Computed values

[PET-MAD-S 1.6 (machine-learned potential)] Ga₂TeSe₄ in I4/m, +2% uniaxial strain along [001]: average volume per atom = 27 Å^3/atom
[PET-OMat-S (machine-learned potential)] La3RuSn in Pm-3m: formation energy from the elements = -0.4 eV/atom
[PBEsol] MgGeP2 in I-42d, +3% biaxial strain in the (001) plane, other dimensions held: hole eff. mass (directional harmonic avg.) = 0.244 m₀, median energy of optical excitations = 3.860 eV, strain-induced change in total energy = 17.79 meV/atom, average in-plane stress (σxx + σyy)/2 (tensile > 0) = 4.153 GPa
[HSE06+D3] hafnium trisulfide in Cmcm, +1% biaxial strain in the (010) plane: calculated Eg^dir = 1.849 eV, strain-induced change in total energy = 1.795 meV/atom, average in-plane stress (σxx + σyy)/2 (tensile > 0) = 1.490 GPa; vs measured: HfS3 (monoclinic ZrSe3-type, P21/m): smallest direct gap = 2.3 eV (nanostructure, UV-vis-NIR absorption)
[LDA] Co₂PtPd in P4/mmm: net magnetization = 1.1 Bohr magnetons per atom
[LDA] IrSb in P6₃mc: formation energy from the elements = 0.3 eV/atom
[r²SCAN] LiY₂RuO₆ in P2₁/c: largest single-site spin moment (m_max) = 2.036 μ_B
[HISS] B2 VRu, at 8 GPa: average volume per atom = 13 Å^3/atom; vs measured: VRu (Pm-3m) at ambient pressure: volume = 13.37 Å³/atom (diffraction)